Compound; Symmetry; System; Method; Remark; Result; observed
Ti6IrS2; P-62m; -; r²SCAN; -; "density 6.599 g/cm³; mean nearest-neighbour (NN) spacing 2.554 Å; lattice parameter a 6.822 Å; c lattice constant 3.394 Å; mean distance d_avg of the 6 nearest atoms from the Ir site 2.489 Å"; -
orthorhombic Ag1 C2 N3; Pnma, #62; pressurized to 6 GPa; M06-HF; -; theoretical direct gap Eg,dir 10.57 eV; -
Li2CdSiS2Se2; C2; -; HSE; -; CBM effective mass 0.24 m_0; -
orthorhombic Fe2 Mn2 Pd3; Imm2, #44; +6.75% shear deformation between [100] and [010]; PET-OMat-S (machine-learned potential); -; "energy relative to the unstrained structure 19.81 meV atom⁻¹; tangential stress 6.912 GPa"; -
orthorhombic B4 Co1 Fe7; Amm2, #38; pressurized to 9 GPa; GGA-PBEsol; -; "maximum distance from Fe to its first-shell neighbors 2.623 Å; relative change in volume ΔV/V0 -3.236 %"; -
BTe3O3F15; P63/m; -; HSE06+D3; -; "lattice parameter a 9.166 Å; c lattice constant 9.033 Å; density 3.672 g/cm³; mean nearest-neighbour (NN) spacing 1.747 Å; shortest bond length from Te to its first coordination sphere 1.829 Å; maximum distance from Te to its first-shell neighbors 1.877 Å"; a = 9.218, c = 9.207 Å (diffraction)
zircon-type LuVO4; -; uniaxial strain ε = +0.5% along [110]; r²SCAN; doubtful; hole effective mass mh* harmonically averaged over directions 6.482 m_0; -
LiNbO3-type TiNiO3; -; -; HSE12s; not the ground state; largest local spin magnetic moment μ_spin 1.765 μB; TiNiO3 (R-3): ordered moment 2.3 μB (for Ni, neutron diffraction)
cubic O3 Ti1 V1; Pm-3m, #221; -; SCAN; not the ground state; magnetization M 0.60 μ_B/atom; -
orthorhombic Al1 Fe14 Ge1; Cmmm, #65; -; GGA-PBEsol; -; "speed of sound (longitudinal, polycrystalline) 5.978 km s⁻¹; polycrystalline transverse sound velocity 3.324 km s⁻¹; Debye temperature ΘD from the average sound velocity 494.6 K"; -
ScNiGa; P-62m; -3% uniaxial strain along [1-100]; GGA-PBEsol; doubtful; "density of states within about 0.2 eV of the Fermi energy 0.690 states/eV per atom; energy relative to the unstrained structure 5.231 meV atom⁻¹"; -
BiNbO4; P-1; -; r²SCAN; -; theoretical band gap Eg 3.01 eV; optical gap 3.36 eV (at an unstated temperature, by diffuse reflectance, on a polycrystal)
Zn2SbMn3O8; R-3m; -; GGA-PBEsol; not the ground state; magnetization M 0.99 μ_B/atom; -
V2W5; C2/m; -; mBEEF; doubtful: it includes the strain energy of another functional's geometry; heat of formation -0.11 eV per atom; -
Zr4Ta4TeSe3; I4mm; -; rVV10; -; frequency of the lowest Γ-point optical mode (negative values denote imaginary frequencies) 55.13 1/cm; -
orthorhombic Al1 Ga1 Se3; Pmm2, #25; -; DFT-LDA; -; theoretical direct gap Eg,dir 0.724 eV; -